Simulation summary

r²SCAN+D3(BJ) run on Nb5Te2 (space group I4/mmm, no. 139), +2% (001) biaxial strain finished: unit cell dimension a = 3.509 Å, unit-cell parameter c = 24.30 Å, density = 7.992 g/cm3, mean distance to the closest neighbouring atom = 2.894 Å, smallest first-neighbour distance of tellurium = 2.874 Å, longest Te–neighbour distance in the first coordination sphere = 3.509 Å
r2SCAN run on Tl2AsBi (space group I-42d, no. 122), -2.4% (110) biaxial strain finished: unit cell dimension a = 6.605 Å, unit-cell parameter c = 12.74 Å, density = 8.285 g/cm3, mean distance to the closest neighbouring atom = 2.765 Å, smallest first-neighbour distance of bismuth = 2.935 Å, longest Bi–neighbour distance in the first coordination sphere = 2.971 Å
r²SCAN+D3(BJ) run on β-vanadium pentoxide, -1% (001) biaxial strain finished: unit cell dimension a = 6.195 Å, lattice parameter b = 3.513 Å, unit-cell parameter c = 7.127 Å, density = 3.894 g/cm3, mean distance to the closest neighbouring atom = 1.694 Å, smallest first-neighbour distance of vanadium = 1.575 Å; vs observed: V2O5 (beta, monoclinic high-pressure polymorph, P21/m): a = 7.114 Å (powder, crystal structure data from earlier work, on the paper's own axes); unstrained V2O5 (shcherbinaite, Pmmn): density = 3.36 g/cm³ (synthetic)
HSE06 run on CaH2F4 (space group Fddd, no. 70) finished: unit cell dimension a = 5.576 Å, lattice parameter b = 10.12 Å, unit-cell parameter c = 10.73 Å, density = 2.590 g/cm3, mean distance to the closest neighbouring atom = 1.310 Å; vs observed: CaH2F4 (phase not stated): density = 2.613 g/cm³
r2SCAN run on GeSi2O6 (space group C222, no. 21) finished: unit cell dimension a = 5.119 Å, lattice parameter b = 9.025 Å, unit-cell parameter c = 5.658 Å, density = 2.856 g/cm3, mean distance to the closest neighbouring atom = 1.623 Å
HSE06 run on ZrTi2Pt3Si3 (space group P3m1), +1% biaxial strain in the (0001) plane finished: unit cell dimension a = 4.229 Å, unit-cell parameter c = 10.22 Å, density = 8.985 g/cm3, mean distance to the closest neighbouring atom = 2.527 Å, smallest first-neighbour distance of titanium = 2.503 Å, longest Ti–neighbour distance in the first coordination sphere = 2.577 Å
r2SCAN run on β-copper pyroarsenate finished: unit cell dimension a = 7.175 Å, lattice parameter b = 8.254 Å, unit-cell parameter c = 4.907 Å, density = 4.760 g/cm3, mean distance to the closest neighbouring atom = 1.729 Å, ∠(a, c) of the conventional cell = 111.0 °; vs observed: Cu2As2O7 (monoclinic): density = 4.67 g/cm³
r²SCAN+rVV10 run on Pb5GeO8 (space group P-1), -1% biaxial strain in the (001) plane finished: unit cell dimension a = 5.177 Å, lattice parameter b = 5.403 Å, unit-cell parameter c = 8.101 Å, density = 9.307 g/cm3, mean distance to the closest neighbouring atom = 2.040 Å, smallest first-neighbour distance of lead = 2.131 Å
PBEsol run on CoGa2S4 (space group I-4), spins parallel finished: unit cell dimension a = 5.176 Å, unit-cell parameter c = 10.31 Å, density = 3.926 g/cm3, mean distance to the closest neighbouring atom = 2.246 Å; vs observed: CoGa2S4 (α, I-4): a = 5.254, c = 10.393 Å
r2SCAN run on Sc2Ti2Ni7Pd5 (space group I-42m, no. 121), -1.5% (001) biaxial strain finished: unit cell dimension a = 5.236 Å, unit-cell parameter c = 15.39 Å, density = 8.880 g/cm3, mean distance to the closest neighbouring atom = 2.602 Å, smallest first-neighbour distance of nickel = 2.586 Å, longest Ni–neighbour distance in the first coordination sphere = 2.735 Å
HSE06 run on InCuTiCl6 (space group P312, no. 149) finished: unit cell dimension a = 6.448 Å, unit-cell parameter c = 6.887 Å, density = 2.940 g/cm3, mean distance to the closest neighbouring atom = 2.462 Å, smallest first-neighbour distance of copper = 2.546 Å, longest Cu–neighbour distance in the first coordination sphere = 2.546 Å
r2SCAN run on Nb2Ni2Zn3 (space group C2/m, no. 12), -2% uniaxial strain parallel to [010] finished: unit cell dimension a = 8.724 Å, lattice parameter b = 3.849 Å, unit-cell parameter c = 6.262 Å, density = 8.486 g/cm3, mean distance to the closest neighbouring atom = 2.446 Å, smallest first-neighbour distance of nickel = 2.404 Å